Experiment gives VH (phase not stated) a density of 5.4 g/cm³. We ran GGA-PBEsol on rock-salt VH in Fm-3m and found that its theoretical density is 5.820 g cm⁻³, its nearest-neighbor distance averaged over all atoms is 1.950 Å, its lattice parameter a is 3.899 Å and its average distance from the V site to its 6 nearest neighbors is 1.950 Å.

We ran PET-MAD-S 1.6 (machine-learned potential) on Br2Cs2F4Zr in P4/mmm (uniaxial [001] strain of -1%) (remark: doubtful: it relaxed to a cell whose proportions differ from the given one's by over 8%) and found that its E_strain is 0.181 meV per atom and its uniaxial stress (tension positive) is -0.221 GPa.

When Co11Mo2NiTa2 in Amm2 ((001) plane strained biaxially by -2.25%, remaining dimensions unchanged) is calculated with GGA-PBEsol, the density of electronic states g(E) within roughly 0.4 eV on either side of the Fermi level is 0.862 states/eV per atom, the spin polarization ratio near the Fermi energy is -3.98 %, the largest atomic spin magnetic moment is 0.217 μB and the average in-plane normal stress (+ tensile, − compressive) is -16.66 GPa.

We ran HSE on Br3Cl3Cs2Ge2 in Cm and found that its calculated direct band gap is 0.725 eV.

When AgAsO2 in P4mm (under an applied pressure of 1.5 GPa) is calculated with PET-OMAD-S (machine-learned potential), the lowest optical phonon frequency at Γ (imaginary shown as negative) is -104.8 cm⁻¹.

When C5Si3W2 in R3m (uniaxial [0001] strain of +2%) is calculated with GGA-PBEsol, the lattice parameter a is 3.083 Å, the unit-cell edge length c is 41.45 Å, the theoretical density is 7.478 g cm⁻³, the nearest-neighbor distance averaged over all atoms is 1.933 Å, the distance from carbon to the closest atom in its first coordination shell is 1.884 Å and the longest C–X distance (X = first-shell neighbor) is 2.126 Å.

In experiments on Ni (Fm-3m), the volume is 10.94 Å³/atom (293 K, diffraction). We ran GGA-PBEsol on Ni in Fm-3m and found that its V/N is 10.4 Å³/atom.

We ran EAM (force field) on Co2Cu4PdPt in P4mm (biaxial ε_∥ = +0.75%, (001) plane) and found that its E_strain is 0.429 meV per atom and its average in-plane normal stress (+ tensile, − compressive) is 0.727 GPa.